At the PET-OMat-S+D3(BJ) (machine-learned potential) level, Sr2CeSnO6 [P4/mmm] (at 3 GPa) shows an atomic volume of 15.0 Å³ per atom. According to PET-MAD-S 1.6 (machine-learned potential), ordered Al0.5In0.5N [#8] (ε_biax = +0.75% in the (001) plane) has an atomic volume of 12.9 Å³ per atom. At the r²SCAN+rVV10 level, LaLi [#221] shows an atomic volume of 29.8 Å³ per atom. At the DFT (LDA) level, GeSiN2O [P1] (P1 order with 62% unlike pairs) shows an atomic volume of 12.4 Å³ per atom. According to DFT-PBEsol, B2 LiAu (ε_biax = +3% in the (111) plane) has an atomic volume of 14.9 Å³ per atom. At the PET-MAD-S 1.6 (machine-learned potential) level, Cs2SnGeI6 [P4/mmm] shows an atomic volume of 45.1 Å³ per atom. According to DFT-PBE, HfMoN2 [#187] has an atomic volume of 11.1 Å³ per atom. At the rSCAN level, cristobalite-type BAsO4 shows an atomic volume of 11.4 Å³ per atom. As measured, BAsO4 (I-4) has a volume of 11.26 Å³/atom (diffraction).